DFT results

δ-gallium(III) oxide, at 4.5 GPa
functional: r2SCAN
average volume per atom: 9.7 A^3/atom
observed: Ga2O3 (C2/m) at ambient pressure: volume 10.44 Å³/atom (273 K, diffraction)

GeSi3TiW (space group C2)
functional: PBEsol
room-temperature resistivity: 30.4 μΩ-cm

F6LiRbZn (space group P312), -0.75% uniaxial strain along [0001]
functional: HSE06
average volume per atom: 15.9 A^3/atom

AsAt2Cd4P (space group I-4)
functional: rev-vdW-DF2
remark: doubtful: it includes the strain energy of another functional's geometry
ΔEf: -0.26 eV per atom

CsNbRb2Se3Te (space group Cm), +2% uniaxial strain along [010]
functional: HSE06
longest Rb bond length in the first coordination shell: 3.778 Å

AlB3Ga2N2P4 (space group Cm), +1.5% biaxial strain in the (001) plane, other dimensions held
functional: PET-OMAD-S (machine-learned potential)
strain energy: 5.700 meV/atom
mean in-plane stress σ∥ (positive = tensile): 4.569 GPa

AgCu3 (space group Cmmm)
functional: PBEsol
N(E) within ~0.2 eV of EF: 0.300 states/eV per atom
mean Fermi velocity ⟨vF⟩: 9.837 10⁵ m/s
orientationally averaged unscreened plasma frequency: 8.640 eV
(ρλ)_avg over directions: 7.462 10⁻¹⁶ Ω m²

Cd2Mg2SeTe3 (space group R3m)
functional: r2SCAN
direction-averaged hole mass mh (harmonic mean): 0.341 m₀

NaKSe (space group F-43m)
functional: r2SCAN+D3(BJ)
calculated smallest direct gap: 2.662 eV

N2NbV (space group Pmc2_1)
functional: PBEsol
remark: doubtful
room-temperature resistivity: 33.9 μΩ-cm

Cu2MgO3 (space group Pmmn)
functional: PBEsol
remark: doubtful: a missing or small moment may come from starting with too little spin, or none
N(E) within ~0.4 eV of EF: 0.352 states/eV per atom

HfPbGe2O8 (space group C2/m)
functional: r2SCAN
volumetric mass density: 8.101 g/cc
mean nearest-neighbor separation: 1.933 Å
length of lattice vector a: 9.339 Å
lattice constant b: 6.174 Å
unit-cell edge length c: 4.686 Å
lattice angle β of the conventional cell: 90.90 deg

C3NbSi2 (space group I-4m2)
functional: PET-OMAD-S (machine-learned potential)
K0: 203 GPa

Pb6CdSTe6 (space group R3m), +1.5% biaxial strain in the (0001) plane
functional: HSE06
remark: without LO-TO splitting
highest-frequency Γ mode without LO–TO splitting: 185 cm^-1

AgF6NaPt (space group P312)
functional: HSE06
remark: without LO-TO splitting
highest-frequency Γ mode without LO–TO splitting: 594 cm^-1

K5CuO4 (space group C2/m)
functional: r2SCAN
remark: doubtful
direction-averaged hole mass mh (harmonic mean): 3.595 m₀

Al4Ga3La (space group P4/mmm)
functional: N12
ΔEf: -0.30 eV per atom

AlF6Pt (space group C2/m)
functional: rVV10
G_Hill: 24.20 GPa
E_Hill: 62.13 GPa
Poisson's ratio (Voigt–Reuss–Hill average): 0.284

BaRh3Al2 (space group P6/mmm)
functional: WC
N(E) within ~0.2 eV of EF: 0.381 states/eV per atom

Br3ClCsCu2Tl (space group P1)
functional: r2SCAN
average volume per atom: 34.1 A^3/atom

AlPdTe4 (space group C2/m), -1.6% biaxial strain in the (001) plane
functional: r2SCAN
N(E) within ~0.2 eV of EF: 0.421 states/eV per atom

PSiW2 (space group P4mm)
functional: r2SCAN
length of lattice vector a: 3.150 Å
unit-cell edge length c: 5.598 Å
volumetric mass density: 12.76 g/cc
mean nearest-neighbor separation: 2.506 Å

silicon (space group Ia-3)
functional: PET-MAD-S 1.6 (machine-learned potential)
average volume per atom: 18.4 A^3/atom
observed: volume 18.26 Å³/atom (diffraction)

CaSn2Te3 (space group Immm)
functional: r2SCAN
ΔEf: -0.79 eV per atom